First-principles data

Formula; Symmetry; Case; Method; Result; experiment
hexagonal La5Si3(0001) surface; P63/mcm, No. 193; -; r²SCAN+rVV10; E_vac − E_F 2.2 eV; -
Ba3Al2Ge3; Pnma; (100) surface; r2SCAN; E_vac − E_F 2.6 eV; -
triclinic Sr16Zn7SnP16; P1, No. 1; -; HSEsol; net spin moment 0.0 μ_B/atom; -
monoclinic Ca2Ge3O8; C2/m, No. 12; -; a learned potential, on slabs that it relaxed and DFT didn't; "average surface energy of the equilibrium crystal shape from slabs relaxed with a machine-learned potential rather than DFT 1.06 J/m^2; surface area share of the dominant form in the equilibrium morphology (slabs relaxed by ML potential, not DFT) 31 %; equilibrium crystal shape (ECS) flatness (slabs relaxed by ML potential, not DFT) 1; Wulff shape elongation (MLIP-relaxed slabs, no DFT relaxation) 1.314; equilibrium morphology sphericity (slabs optimised by ML potential, not by DFT) 0.93"; -
orthorhombic Y2Co2In; Cmmm, No. 65; -; r2SCAN; atomic volume 21 Å3/atom; -
tetragonal Ni3P; I-4, No. 82; -; r2SCAN; net spin moment 0.0 μ_B/atom; -
triclinic AgPt8Sn7S8; P1, No. 1; -; r2SCAN; net spin moment 0.0 μ_B/atom; -
tetragonal KMgBi; P4/nmm, No. 129; share: 10; HSE06 with 10% exact exchange; HSE06 band gap with 10% exact exchange 0.66 eV; band gap = 0.02 eV (single crystal, 5.2 K, scanning tunnelling spectroscopy)
tetragonal NaIn3As2Se2; P-4m2, No. 115; -; r²SCAN+rVV10; "elastic shear modulus 12 GPa; Young's modulus of elasticity 33 GPa"; -
hexagonal VSe; P63/mmc, No. 194; -; r²SCAN, at 300 K with vibrations; phonon-corrected volume V at 300 K from the r2SCAN meta-GGA 18.63 Å3/atom; volume = 16.59 Å³/atom (diffraction)
ZnSnN2; P3m1; -; r2SCAN; compression modulus 178 GPa; -
tetragonal ZrAs; I41md, No. 109; -; r2SCAN; atomic volume 21 Å3/atom; ZrAs (P63/mmc): volume = 20.16 Å³/atom (diffraction)